According to HSE06@PBE, the (11-20) surface plane of MgBe2As2 in P-3m1 (11.3 Å thin film) has a computed min. direct gap of 1.460 eV.

According to r2SCAN+D3(BJ), the (11-20) surface plane of Ga4AlSb5 in R3m (8.8 Å thin film) (remark: doubtful: it includes the strain energy of another functional's geometry) has a surface formation energy of 0.69 J/m².

According to PBEsol, a neutral vacant barium site in BaFe2Se3 in Cmcm (24-atom host supercell) has a density of electronic states g(E) within roughly 0.4 eV on either side of the Fermi level of 0.694 states/eV per atom.

According to CHGNet 0.3.0+D3(BJ) (machine-learned potential), a two-dimensional crystal of CaCdBr4 in C2/m (layer count 2) has a cleavage energy Ecl of 0.17 J/m².

According to PBE, a neutral vacant scandium site (12-fold site) in ScBAs2 in Cm (36-atom host supercell) has a density of electronic states g(E) within roughly 0.4 eV on either side of the Fermi level of 0.333 states/eV per atom.

At the LDA level, an aluminum-for-tin substitution in Co3InSnS2 in R-3m (site fraction 1/4) shows a computed gap between the highest occupied and lowest unoccupied levels of 0.000 eV.

According to PBEsol, V substituting for Mo (site 2 of 4) in Mo4S3Se5 in P3m1 (1 in 12) (remark: doubtful) has a net spin magnetic moment per cell of 0.199 μ_B and a maximum local spin moment of 0.123 μ_B.

According to PBEsol, LiNbO3 in C2/m (remark: doubtful) has an electron effective mass of 1.39 m0.

At the PBE level, a neutral vacant platinum site (site 1 of 3) in Pt3PdSi4 in Pm (32-site supercell, all Δμ = 0 relative to the elemental phases) (remark: doubtful: it includes the strain energy of another functional's geometry) shows a formation enthalpy of 1.51 eV.

According to HSE06, PbSb2O6 in P-31m has a computed energy gap of 3.23 eV. As measured, it has a band gap of 3.54 eV (powder, UV-vis diffuse reflectance).

According to PBEsol, a neutral B vacancy in AlBN2 in P-4m2 (64-atom cell) has a mean outward NN displacement Δr around the defect of 0.413 Å and a maximum atomic displacement in the host lattice of 0.419 Å.

At the PBE level, Sc2Al3In3O12 in R3 (remark: doubtful: it includes the strain energy of another functional's geometry) shows an energy relative to the composition-weighted average of ScIn3O6 and ScAl3O6 in their R3 forms of 45.39 meV/atom.

According to MACE-MPA-0 (machine-learned potential), Sr3CaMg8 in P3m1 has a formation enthalpy of -0.10 eV atom⁻¹.

At the optB88-vdW level, the (100) surface plane of Cd4ZnS2Se3 in Imm2 (4.2 Å thin film) shows an ionisation energy of 5.93 eV.

According to r2SCAN+rVV10, a neutral vacant oxygen site (site 1 of 2) in PbSb2O3S3 in Cm (27-site supercell, all Δμ = 0 relative to the elemental phases) (remark: doubtful: it includes the strain energy of another functional's geometry) has a formation enthalpy of 3.03 eV.

According to PBE, TaNbC2 in P-6m2 has a formation enthalpy of -0.49 eV atom⁻¹.

At the PBEsol level, the (110) surface plane of zinc-blende SiGe (15.9 Å layer with hydrogen surface passivation) (remark: doubtful: it includes the strain energy of another functional's geometry) shows a surface energy referenced to the bulk and molecular H2 of 0.301 J/m².

According to PBEsol, the (11-20) surface plane of RhCo in P-6m2 (6.5 Å thin film) has a surface formation energy of 2.74 J/m².

According to revPBE, Sn3Ge3P7N in P-6 has a density of electronic states g(E) within roughly 0.4 eV on either side of the Fermi level of 0.087 states/eV per atom.

According to PBE, an arsenic-for-tin substitution in GeSi2C2Sn in I-4m2 (site fraction 1/5) has an energy of substitution of 0.83 eV.

According to PBE, InAl2P3 in P3m1 has a computed energy gap of 1.35 eV.

At the SevenNet-l3i5 (machine-learned potential) level, ScInGa2O6 in P-3m1 shows a bulk modulus of 172 GPa.

At the RPBE level, the (010) surface plane of HfZrO4 in Pmmn (3.6 Å thin film) (remark: doubtful: it includes the strain energy of another functional's geometry) shows a surface formation energy of 0.61 J/m².

At the r²SCAN level, BC8 C shows a computed maximum gap around the Fermi energy of 2.540 eV and a computed gap between the highest occupied and lowest unoccupied levels of 2.540 eV. In the lab, C (phase not stated) shows a band gap of 5.4 eV.